PBEsol predicts that BaSrLaBiO6 (space group Cm, monoclinic) has a median energy of optical excitations of 7.034 eV. HSE06+D3(BJ) gives Sb2O3 (space group P21/m, monoclinic) (at 4 GPa) a theoretical lowest direct band-gap energy E_dir of 3.467 eV. Measurements on Sb2O3 (Pccn) find an optical gap of 3.32 eV (taking the transition as direct, at an unstated temperature, by diffuse reflectance, on a powder). PBEsol gives CdZn5S5Se (space group P3m1) a cell volume per atom of 20.6 Å^3/atom. BEEF-vdW predicts that MnPt4Cd3 (space group Pmmm, orthorhombic) (remark: doubtful: it includes the strain energy of another functional's geometry) has an E_f of -0.31 eV atom⁻¹. OFR2 predicts that AuAlTi2O6 (space group P4/mmm) (at 12 GPa) (remark: doubtful: the average over energy may be far from the value at the Fermi level itself, and can even change the other way) has a DOS within ~0.2 eV of EF of 0.202 states/eV per atom. r2SCAN+D3(BJ) gives Bi2TeI (space group R-3m) (-2.4% biaxial strain in the (0001) plane) an E_strained − E_unstrained of 7.636 meV atom⁻¹ and a direction-averaged in-plane stress σip (positive for tension) of -1.358 GPa. r2SCAN gives Cd3Zn5S4Se4 (space group P3m1, trigonal) (at 4 GPa) a cell volume per atom of 22.0 Å^3/atom. r2SCAN predicts that Ba2MnSO6 (space group P4/mmm, tetragonal) (remark: not the ground state) has a cell volume per atom of 12.5 Å^3/atom. r2SCAN predicts that ZnIn4P4Se (space group R3m, rhombohedral) has an average electron effective mass of 0.09 mₑ. PET-MAD-S 1.6 (machine-learned potential) gives double perovskite Sr2CoNbO6 (space group Fm-3m, cubic) a cell volume per atom of 11.7 Å^3/atom. HISS predicts that Nb2Ni (space group Fmmm, orthorhombic) has a lowest zone-centre optic mode frequency (negative when imaginary) of 135.4 cm^-1. PBEsol gives Fe2Pd2Ni3 (space group C2/m, monoclinic) a minimum first-shell coordination distance d_min of Fe of 2.494 Å and a distance from iron to the furthest atom in its first coordination sphere of 2.679 Å. PET-OMat-S (machine-learned potential) gives MnAgGa2Te4 (space group I-42m, tetragonal) a lowest zone-centre optic mode frequency (negative when imaginary) of 44.42 cm^-1. r2SCAN predicts that WMoRuCu (space group Pmm2, orthorhombic) (at 10 GPa) has a DOS within ~0.2 eV of EF of 0.683 states/eV per atom and a mean magnitude of the group velocity on the Fermi surface of 4.302 10⁵ m/s. r2SCAN predicts that Ba2PbZr3O9 (space group C2, monoclinic) (+3.6% biaxial strain in the (100) plane, other dimensions held) has an average electron effective mass of 0.80 mₑ. HSE06 gives Ca2GeAs2 (space group Cmc21, orthorhombic) (on the lattice of Ca2GeP2) an average nearest-neighbor distance ⟨dNN⟩ of 2.634 Å and an average As-site bond length (first coordination sphere) of 2.471 Å. PBEsol+DMFT gives Ru3Cu4Co (space group Amm2, orthorhombic) (on the lattice of Ru3Rh4Co) a maximum long-time d-shell magnetic moment in the paramagnetic phase of 1.091 μB, a largest instantaneous d-shell magnetic moment of 1.764 μB and an effective mass enhancement of 1.800. WC gives SnPbGe3Si (space group Cm, monoclinic) (Cm order with 71% unlike pairs) a DOS within ~0.4 eV of EF of 0.086 states/eV per atom. PBEsol predicts that KMg4PAs2 (space group P4/mmm, tetragonal) (at 1 GPa) has a cell volume per atom of 23.4 Å^3/atom. LAK gives LiAu2F6 (space group P321) (remark: doubtful: it includes the strain energy of another functional's geometry) an E_f of -1.56 eV atom⁻¹. r2SCAN predicts that SnPb2STe2 (space group C2/m, monoclinic) has a theoretical lowest direct band-gap energy E_dir of 0.290 eV. OFR2 gives Ge2Bi2S2Te3 (space group R3m, rhombohedral) (+1.6% biaxial strain in the (0001) plane, other dimensions held) a theoretical lowest direct band-gap energy E_dir of 0.680 eV. PBEsol predicts that FeTi2Te4 (space group C2/m) (on the lattice of FeCr2Te4) has a DOS within ~0.2 eV of EF of 0.716 states/eV per atom, a DOS spin polarization near EF of -5.10 % and a maximum atom-resolved spin moment of 1.005 μB. PBEsol+DMFT predicts that T-phase BiFeO3 (+1.2% uniaxial strain along [110]) has a maximum long-time d-shell magnetic moment in the paramagnetic phase of 4.665 μB and a largest instantaneous d-shell magnetic moment of 4.696 μB. PBEsol predicts that Cd3Zn2SSe4 (space group R3m, rhombohedral) has a cell volume per atom of 25.2 Å^3/atom. r2SCAN gives 4H-ZnS (started as P63mc) (remark: without LO-TO splitting) a highest phonon wavenumber at q = 0 (without LO–TO splitting) of 340 cm^-1. Experiment gives ZnS (F-43m) a highest zone-centre phonon of 277 cm⁻¹ (Raman scattering at room temperature). r2SCAN predicts that In5Ga3As5Sb3 (space group R3m, rhombohedral) (-1.2% biaxial strain in the (0001) plane) has an E_strained − E_unstrained of 2.626 meV atom⁻¹ and a direction-averaged in-plane stress σip (positive for tension) of -1.296 GPa. HSE06@PBE predicts that Ga2Al4P3As3 (space group Pm, monoclinic) (-0.5% biaxial strain in the (001) plane) has a theoretical lowest direct band-gap energy E_dir of 2.027 eV. r2SCAN gives Fe3Ir (space group P4/mmm, tetragonal) (+2.4% biaxial strain in the (001) plane) a magnetization M of 2.44 Bohr magnetons per atom. PBEsol+D3 predicts that K2GeCl6 (space group I4/m, tetragonal) (remark: doubtful; without LO-TO splitting) has a highest phonon wavenumber at q = 0 (without LO–TO splitting) of 315 cm^-1. r2SCAN-L gives Hf3Mo2C2N3 (space group R3m, rhombohedral) (at 7.5 GPa) a theoretical E_gap of 0.00 eV. PBEsol predicts that Mg3Ag2P2Te (space group P4/mmm) has an E_f of -0.32 eV atom⁻¹.